Simulation summary

compound & space group & system & theory & result & measured \\
\hline
SrPbMn$_2$O$_6$ & Imma & - & r²SCAN+U & total magnetic moment per atom 0.57 μB per atom & - \\
K3Mg2Ti2F13 & Amm2 & - & r²SCAN+U & formation enthalpy -3.56 eV/atom & - \\
ZrNbMoB$_7$ & R$\bar{3}$m & - & PBE & formation enthalpy -0.63 eV/atom & - \\
TiNiSi & F$\bar{4}$3m & spin polarization neglected & PBE & crystallographic density D$_x$ 5.15 g/cm^3; cohesive energy 5.63 eV/atom & - \\
aluminium tantalate & I4$_1$/a & - & r2SCAN & average volume per atom 9.6 Å³ per atom & AlTaO4 (C2/m): volume 11.73 Å³/atom (diffraction) \\
TlInSeS & P63mc & - & r²SCAN+rVV10 & crystallographic density D$_x$ 7.11 g/cm^3; energy relative to competing phases 17 meV atom⁻¹; cohesive energy 3.37 eV/atom & - \\
lithium metasilicate & C2/m & - & r2SCAN & crystallographic density D$_x$ 3.33 g/cm^3; cohesive energy 5.38 eV/atom & Li2SiO3 (Cmc21): density 2.52 g/cm³ (298 K) \\
LaCuS$_2$(11$\bar{1}$) & P2$_1$/c & against: water & band alignment (HSE06, as a correction to r²SCAN) & HSE06 driving force for photocatalytic H₂ evolution at pH 7 0.78 eV; HSE06 driving force for water oxidation at pH 7 0.22 eV; HSE06 minimum band-edge margin for overall water splitting at neutral pH 0.22 eV & - \\
La$_2$Sc$_2$Pd$_9$Al$_6$ & R$\bar{3}$m & - & PBE & total magnetic moment per atom 0.00 μB per atom & - \\
TlLuSe$_2$ & R$\bar{3}$m & - & r²SCAN+rVV10 & formation enthalpy -1.53 eV/atom & - \\
Rb2LiAlF6 & Fm-3m & - & an optimally tuned hybrid (PBE-based, with a spin-orbit correction) & computed smallest vertical gap minus fundamental gap at the optimally tuned hybrid level 0.00 eV & - \\
KCuMnF$_7$ & Imma & - & r²SCAN+U & current spin polarization P (maximized over direction) 0.0 %; largest altermagnetic band splitting 0.00 eV; average altermagnetic spin splitting 0.000 eV & - \\
Li$_5$Ga$_2$ & C2/m & - & derived from the RPA on formation and cohesion (on PBEsol's orbitals) & E$_{form}$(RPA) normalised by the number of Li atoms -0.36 eV & - \\
Li$_3$CoFeO$_5$ & P2$_1$ & - & r²SCAN+U & total magnetic moment per atom 0.00 μB per atom & - \\
Cs$_2$PdO$_2$ & Cmcm & - & PBE & average volume per atom 25.6 Å³ per atom & - \\
PdIF & I4mm & - & rev-vdW-DF2 & crystallographic density D$_x$ 4.99 g/cm^3; energy relative to competing phases 96 meV atom⁻¹ & - \\
Li$_3$Cu$_3$V$_2$O$_8$ & C2/c & - & r2SCAN & formation enthalpy -1.95 eV/atom & - \\
ordered ZnI$_{1.5}$Br$_{0.5}$ & C2 & - & HSE06 & computed bandgap 4.02 eV & - \\
Ag$_3$SbTe$_3$ & R$\bar{3}$ & - & r²SCAN+rVV10 & modulus of rigidity 18 GPa; E 47 GPa & - \\
AgScHf$_2$O$_6$ & P2/m & - & r2SCAN & crystallographic density D$_x$ 5.67 g/cm^3; energy relative to competing phases 178 meV atom⁻¹; cohesive energy 6.77 eV/atom & - \\
beta-chromium(II) diphosphate & - & - & r2SCAN & computed bandgap 1.76 eV & - \\
MnP-type ruthenium monophosphide & - & - & PBE & bulk modulus 202 GPa & - \\
C15 HoIr$_2$ & - & - & PBE & modulus of rigidity 90 GPa; E 235 GPa & - \\
AgAu & I4$_1$/amd & - & r2SCAN & average volume per atom 17.4 Å³ per atom & - \\
LuIrBe & Imm2 & - & r2SCAN & crystallographic density D$_x$ 13.02 g/cm^3; energy relative to competing phases 39 meV atom⁻¹; cohesive energy 5.81 eV/atom; N(E$_F$) 0.49 per eV per atom & - \\
LiBe2CrO4 & R-3m & - & r²SCAN+U & maximum atomic magnetic moment μ$_{max}$ 2.34 μB; spontaneous magnetization 0.00 T; energy of the lowest non-ferromagnetic order relative to the ferromagnetic state -116 meV per magnetic atom & - \\
Li$_2$MgMnF$_6$ & Pc & - & PBE & crystallographic density D$_x$ 3.12 g/cm^3; energy relative to competing phases 20 meV atom⁻¹; cohesive energy 4.47 eV/atom & - \\
Bi2Ge2Sb2Te5 & R-3m & - & PBE & average volume per atom 31.9 Å³ per atom & - \\
KBaLaTeO$_6$ & P2$_1$ & - & r2SCAN & formation enthalpy -2.44 eV/atom & - \\
LiMo$_4$O$_8$ & Pm & - & r²SCAN+U & average volume per atom 12.2 Å³ per atom & - \\
thallium bismuth selenide & R$\bar{3}$m & - & PBE & computed band gap of the free-standing monolayer 1.15 eV & - \\
EuGeSbO$_6$ & P312 & - & r2SCAN & average volume per atom 12.6 Å³ per atom & - \\